With HSE06+D3(BJ), we obtain for C10H8Br2Fe [#4] (at 2 gigapascals) a volume of 10 Å³ per atom. Measurements on C10H8Br2Fe (P21) at ambient pressure find a volume of 11.53 Å³/atom (100 K, diffraction).
Calculations on TiO2-II with MS1 yield a volume of 10 Å³ per atom. When TiO2 (P42/mnm) is measured, the volume is 10.40 Å³/atom (diffraction).
With r²SCAN+D3(BJ), we obtain for Ti2PtSe6 [#12] (at 1.5 gigapascals) a volume of 22 Å³ per atom.
With PET-OMat-S (machine-learned potential), we obtain for Pb2SnCd2Se5 [I4mm] a volume of 27 Å³ per atom.
With r²SCAN+D3(BJ), we obtain for C12H12N2Te2 [P-1] (-1.2% uniaxial strain along [001]) a volume of 11 Å³ per atom. Experiment gives unstrained C12H12N2Te2 (P-1) a volume of 11.63 Å³/atom (93 K, diffraction).
Calculations on ω-Ti with MEAM (force field) yield a volume of 18 Å³ per atom. In the lab, Ti (P63/mmc) shows a volume of 17.64 Å³/atom (diffraction).
Calculations on In3GaTeSe3 [#160] with rev-vdW-DF2 yield a volume of 30 Å³ per atom.
With GGA-PBEsol, we obtain for Ga4AlP2As3 [#44] (under biaxial strain of +1.2% in the (010) plane) a volume of 22 Å³ per atom.
Calculations on HfTi5Fe4Cu2 [I4/mmm] with MACE-MPA-0 (machine-learned potential) yield a volume of 14 Å³ per atom.
Calculations on CoAl6 [#166] (ferromagnetically ordered) with GGA-PBEsol yield a volume of 15 Å³ per atom.
Calculations on TiPd2 [#139] with MACE-MPA-0 (machine-learned potential) yield a volume of 16 Å³ per atom.
Calculations on HfSe3 [#11] (under biaxial strain of -1% in the (001) plane) with rev-vdW-DF2 yield a volume of 23 Å³ per atom.
With GGA-PBEsol, we obtain for BaPtNiAl5 [#44] a volume of 19 Å³ per atom.
Calculations on Ba2ZrSnS6 [#31] with SevenNet-l3i5 (machine-learned potential) yield a volume of 27 Å³ per atom.
Calculations on monoclinic Cu2SiS3 with PET-MAD-S 1.6 (machine-learned potential) yield a volume of 17 Å³ per atom.
With SevenNet-l3i5 (machine-learned potential), we obtain for T-YNbO4 a volume of 13 Å³ per atom. In the lab, YNbO4 (C2/c) shows a volume of 12.36 Å³/atom (diffraction).